compound; space group; system; experiment; method; remark; result
wurtzite ZnO; P63mc; +1% uniaxial strain along [11-20]; -; Tersoff (force field); -; "E(ε) − E(0) 0.351 meV/atom; tension-positive uniaxial stress 0.742 GPa"
Cd₅MgS₆; P3m1, #156; -; -; DFT (r2SCAN); -; cell volume per atom 24.9 Å^3/atom
ordered In₀.₅Ga₀.₅O; -; two-dimensional (2D) nanosheet; -; HSE06@PBE; doubtful; ionization potential 6.88 eV
Ag₃Sn; Pm-3m, #221; -; Ag3Sn (Pmmn): Young's modulus = 78.9 GPa (nanoindentation); DFT-PBEsol; -; "electronic DOS in a window of about ±0.2 eV centered on the Fermi energy 0.317 states/eV per atom; arithmetic mean of the Voigt and Reuss shear moduli 26.15 GPa; VRH-averaged elastic modulus E 72.17 GPa; elastic constant C11 124.9 GPa; elastic constant C12 88.02 GPa; elastic constant C44 33.03 GPa"
ordered Ge₀.₂₅Si₀.₇₅; P-4m2, #115; -; -; MS2; -; cell volume per atom 20.7 Å^3/atom
21R-CSi; R3m, #160; +2% biaxial strain in the (0001) plane; -; PET-MAD-S 1.6 (machine-learned potential); -; "E(ε) − E(0) 13.74 meV/atom; average of the two in-plane principal stresses (tension taken as positive) 10.25 GPa"
KLiTa2O6; R3; -; -; DFT-PBE; doubtful; harmonic mean of the directional hole effective masses 1.867 m_0
orthorhombic Ru₂Si₃; -; -; volume = 13.45 Å³/atom (diffraction); DFT-PBEsol; -; cell volume per atom 13.6 Å^3/atom
ordered MoSe₀.₂₅Te₁.₇₅; Pm, #6; -1.6% biaxial strain in the (001) plane; -; SCAN; doubtful; me* 0.45 m_0
Cl₆KNb; F-43m, #216; +2.4% biaxial strain in the (001) plane, other dimensions held; -; PBE+D3(BJ); without LO-TO splitting; highest-frequency Γ mode without LO–TO splitting 357 cm⁻¹
Si₄TaTi₂Zr; Pmmm, #47; -; -; PBE+rVV10L; doubtful: it includes the strain energy of another functional's geometry; E_f -0.45 eV atom⁻¹
CoCuNi; P3m1, #156; -; -; SevenNet-0 (machine-learned potential); -; "arithmetic mean of the Voigt and Reuss shear moduli 49.71 GPa; VRH-averaged elastic modulus E 135.8 GPa; elastic constant C11 268.8 GPa; elastic constant C12 146.5 GPa; elastic constant C13 106.8 GPa; elastic constant C33 271.0 GPa"
Al₅N₆Sc; R3, #146; -; -; DFT (LDA); -; me* 0.80 m_0
HfSi3C4; R3m; on the lattice of TiSi3C4; -; DFT-PBEsol; -; calculated min. direct gap 1.390 eV
HfWO5; Pm; -1% biaxial strain in the (001) plane; -; PET-OMAD-S (machine-learned potential); -; "E(ε) − E(0) 2.852 meV/atom; average of the two in-plane principal stresses (tension taken as positive) -3.303 GPa"
Mg3CdHgSSe4; Pm; +2.4% biaxial strain in the (001) plane; -; DFT-PBEsol; -; "distance from Cd to its farthest first-shell neighbor 2.658 Å; strain component in the direction normal to (001) -2.117 %"
HfS₄Sn; P-3m1, #164; -; -; DFT (LDA); -; calculated min. direct gap 1.534 eV
WC-type NbN; P-6m2; +0.75% biaxial strain in the (0001) plane; -; DFT (LDA); -; "electronic DOS in a window of about ±0.2 eV centered on the Fermi energy 0.129 states/eV per atom; E(ε) − E(0) 3.040 meV/atom; average of the two in-plane principal stresses (tension taken as positive) 5.911 GPa"
Sc3Ti2N3O4; I-4m2; at 8 GPa; -; PET-OMAD-S (machine-learned potential); -; cell volume per atom 10.7 Å^3/atom
HfGeSi2O8; C2; -; -; DFT-PBEsol; -; "ρ 3.585 g/cc; avg. NN distance rNN 1.673 Å; cell angle beta (conventional cell) 90.93 degrees"
ordered Mg₀.₅Zn₀.₅Se; P-4m2, #115; +0.5% biaxial strain in the (100) plane; -; DFT-PBE; -; "length of lattice vector c 5.917 Å; ρ 4.049 g/cc; avg. NN distance rNN 2.525 Å; shortest Se nearest-neighbour distance 2.503 Å; distance from Se to its farthest first-shell neighbor 2.588 Å; strain component in the direction normal to (100) -0.385 %"
O₃SnSr; P4/mbm, #127; -; O3SnSr (Pnma): volume = 13.07 Å³/atom (diffraction); MACE-MPA-0 (machine-learned potential); -; cell volume per atom 13.7 Å^3/atom
As₃BiCa₃P₂Zn₆; P31m, #157; -1.6% uniaxial strain along [11-20]; -; HSEsol; -; calculated electronic band gap 1.03 eV
LuPtSn; P-62m, #189; -; -; DFT (r2SCAN); -; calculated electronic band gap 0.00 eV
2H-MoTe₂; -; +1% uniaxial strain along [11-20]; unstrained MoTe2 (P63/mmc): smallest direct gap = 1.06 eV (spectroscopic ellipsometry); HSE06@PBE; -; calculated min. direct gap 1.370 eV
Si₈TaTi₆Zr; Pmm2, #25; -; -; DFT-PBEsol; -; E_f -0.57 eV atom⁻¹
MgZnO2; P-4m2; -0.75% biaxial strain in the (001) plane; -; DFT (r2SCAN); -; "E(ε) − E(0) 0.443 meV/atom; average of the two in-plane principal stresses (tension taken as positive) -0.808 GPa"
InP; -; -; band gap = 1.3 eV (300 K); GW (G0W0 from PBE); -; calculated min. direct gap 1.303 eV
PbS₅Sn₄; I4/mmm, #139; -; -; DFT-PBEsol; -; E_f -0.47 eV atom⁻¹
L10 PtZn; -; +2% biaxial strain in the (001) plane; -; DFT (LDA); -; calculated electronic band gap 0.00 eV
Mo₂PdPt₃; Pmm2, #25; +2% biaxial strain in the (001) plane, other dimensions held; -; DFT-PBE; -; electronic DOS in a window of about ±0.2 eV centered on the Fermi energy 0.659 states/eV per atom
Ca₄Nb₂O₉; P-3m1, #164; -; -; MACE-MPA-0 (machine-learned potential); -; E_f -2.92 eV atom⁻¹